First-principles data

At the PBEsol level, wurtzite MgSe (space group P6₃mc, no. 186) (+1.5% uniaxial deformation along [112̄0]) shows a computed band gap of 2.47 eV. Experiment gives unstrained MgSe (zinc blende, F-43m) a band gap of 4.05 eV (300 K).
At the PBEsol level, Sr₂CuZnO₄ (space group P4/mmm, no. 123) (remark: without LO-TO splitting) shows a top optical phonon of 749 cm-1.
At the r2SCAN level, Pd₃TeS₃Se₂ (space group Cm, no. 8) (remark: without LO-TO splitting) shows a top optical phonon of 279 cm-1.
According to PBEsol, MnAg2 (space group P4/nmm) (on the lattice of TiAg2) has a computed band gap of 0.00 eV.
At the HSE06 level, CoNiAgIr (space group Pmm2, no. 25) (-0.5% uniaxial deformation along [010]) shows a computed band gap of 0.00 eV.
According to r2SCAN, ordered K₀.₅Na₀.₅CaIBr₂ (space group Amm2, no. 38) has a lowest optical phonon at the zone centre (negative if imaginary) of 34.38 cm⁻¹, a mean electronic relative permittivity of 3.089 and a long-wavelength refractive index (mean over directions) of 1.757.
At the r²SCAN+rVV10 level, stannite Cu₂CdSnTe₄ (+2.25% [100] uniaxial strain, lateral dimensions fixed) shows an energy relative to the unstrained cell of 3.129 meV/atom and a uniaxial stress, positive in tension of 1.481 GPa.
According to PBEsol, Rb₂HOBr (space group P2₁/m, no. 11) (+1% uniaxial deformation along [001]) (remark: without LO-TO splitting) has a top optical phonon of 3638 cm-1.
At the MACE-MPA-0 (machine-learned potential) level, KRuO₃ (space group P2₁/m, no. 11) shows a shear modulus (Hill average) of 21.96 GPa, a Young's modulus (Hill average) of 57.69 GPa, a Poisson's ratio (Hill average) of 0.313, a longitudinal speed of sound in a polycrystal of 4.381 km/s, a transverse speed of sound in a polycrystal of 2.284 km/s and an elastic Debye temperature of 309.6 K.
According to TM, Ta2AuGa (space group Cmm2) has a volume of 16.9 Å³/atom.
According to EV93, GeSiC2 (space group R3m) (at 5 GPa) has a computed smallest direct gap of 2.234 eV.
According to PET-OMAD-S+D3(BJ) (machine-learned potential), Ag2CdGeTe4 (space group I-42m) has a volume of 30.2 Å³/atom.
At the LDA level, Cs₂CaH₂F₂ (space group I4/mmm, no. 139) (P = 2 GPa) shows a mean electronic relative permittivity of 3.005, a long-wavelength refractive index (mean over directions) of 1.734 and a birefringence (extraordinary less ordinary index) of -0.014.
According to LAK, fluorite-type PtAl₂ (space group Fm3̄m, no. 225) has a volume of 17.3 Å³/atom. In experiments on it, the volume is 17.20 Å³/atom (diffraction).
According to r²SCAN+SOC, Rb2BaSn2Te4 (space group C2/m) has a mean electron mass of 0.25 m_e.
At the PET-MAD-S 1.6 (machine-learned potential) level, Be₂CdSSe₂ (space group Cmc2₁, no. 36) shows a lowest optical phonon at the zone centre (negative if imaginary) of 61.03 cm⁻¹.
At the r²SCAN+SOC level, Ti2NbV3N6 (space group R3) shows a volume of 9.4 Å³/atom.
At the mBEEF level, Sr₂SnO₄ (space group Cmce, no. 64) ((100) biaxial strain, ε = -3%) shows an energy relative to the unstrained cell of 22.81 meV/atom and a mean in-plane stress, positive in tension of -8.256 GPa.
At the SevenNet-l3i5 (machine-learned potential) level, Mg₂GeO₄ (space group Imma, no. 74) shows an energy of formation of -2.33 eV/atom.
At the EV93 level, Be2SnPbP4 (space group I-4) shows a hole mass (harmonic mean over directions) of 0.224 m_e.
According to HISS, Hg₃SSe₂ (space group P3m1, no. 156) (P = 2 GPa) has a volume of 26.8 Å³/atom.
At the r2SCAN level, VPSe (space group Immm, no. 71) (lattice fixed to that of NbPSe) (remark: doubtful) shows a lowest optical phonon at the zone centre (negative if imaginary) of -75.27 cm⁻¹.
At the PBEsol level, In2SnTeO8 (space group Cmmm) shows an energy of formation of -1.46 eV/atom.
According to r²SCAN+SOC, BaSr₂Tl₃S₃Cl₃ (space group Cm, no. 8) has a computed smallest direct gap of 2.946 eV.
According to PET-MAD-S 1.6+D3(BJ) (machine-learned potential), ordered GaAlTe₂.₅Se₀.₅ (space group P1, no. 1) has a bulk modulus of 29 GPa.
At the rVV10 level, SnPb2O4 (space group P1) (+1.5% biaxial strain in the (001) plane) shows a lowest optical phonon at the zone centre (negative if imaginary) of 48.94 cm⁻¹.
At the PET-OMat-S (machine-learned potential) level, BaMg₂Cu₂ (space group I4/mmm, no. 139) shows an elastic constant C44 of 20.50 GPa, a Poisson's ratio (Hill average) of 0.315, a longitudinal speed of sound in a polycrystal of 3.630 km/s, a transverse speed of sound in a polycrystal of 1.885 km/s and an elastic Debye temperature of 218.2 K.
According to HISS, KInC₂O₆ (space group R3̄, no. 148) ((0001) biaxial strain, ε = +1.6%) has a computed smallest direct gap of 7.086 eV, an energy relative to the unstrained cell of 2.652 meV/atom and a mean in-plane stress, positive in tension of 2.088 GPa.
At the r2SCAN level, TaCuSe₂ (space group P6₃mc, no. 186) shows a volume of 18.7 Å³/atom.
At the LDA level, Nb₂PtAu (space group P4/mmm, no. 123) (lattice fixed to that of Nb₂PtNi) shows a computed band gap of 0.00 eV.
At the HISS+SOC level, Fr4ZnAs2 (space group R-3m) shows a computed smallest direct gap of 1.149 eV.
At the PBEsol level, ordered RbMgP₀.₅Sb₀.₅ (space group P4mm, no. 99) shows a density of 3.487 g/cm³, a mean distance to the nearest neighbour of 3.014 Å, a lattice constant a of 4.651 Å, a lattice constant c of 8.194 Å and a mean distance from the Rb site to its 13 nearest neighbours of 3.784 Å.